First-principles data

Within GW (G₀W₀@PBE), rock-salt LiBr is found to have a computed energy band gap of 7.1 eV. When it is measured, the band gap is 7.6 eV (NaCl structure).
MgLa2TiO6 in R-3, rhombohedral was studied in GGA-PBE, where its computed energy band gap equals 3.3 eV.
Within rev-vdW-DF2, W4S7Se in P3m1 (+2.4% uniaxial strain along [1-100]) is found to have a computed energy band gap of 0.7 eV.
CaF2 in Fm-3m (-0.5% uniaxial strain along [001]) was studied in PBE0@PBE, where its computed energy band gap equals 10.0 eV. Experimentally, unstrained CaF2 (Fm-3m) has an optical gap of 11.11 eV (single crystal, synchrotron normal-incidence reflectance).
Hf3ZrC3N in Pmmm was studied in rSCAN, where its computed energy band gap equals 0.0 eV.
Within GGA-PBEsol, InGaPAs in P-4m2 (-3.6% biaxial strain in the (110) plane, other dimensions held) is found to have a computed energy band gap of 0.7 eV.
Within RPBE+SOC, gupeiite (Fe3Si) is found to have a computed energy band gap of 0.0 eV. In experiments on it, the band gap is 0 eV (metallic, no gap).
Zn2Ge2AsP3 in C2, monoclinic (at 6 GPa) was studied in HSE06@PBE, where its computed energy band gap equals 1.7 eV.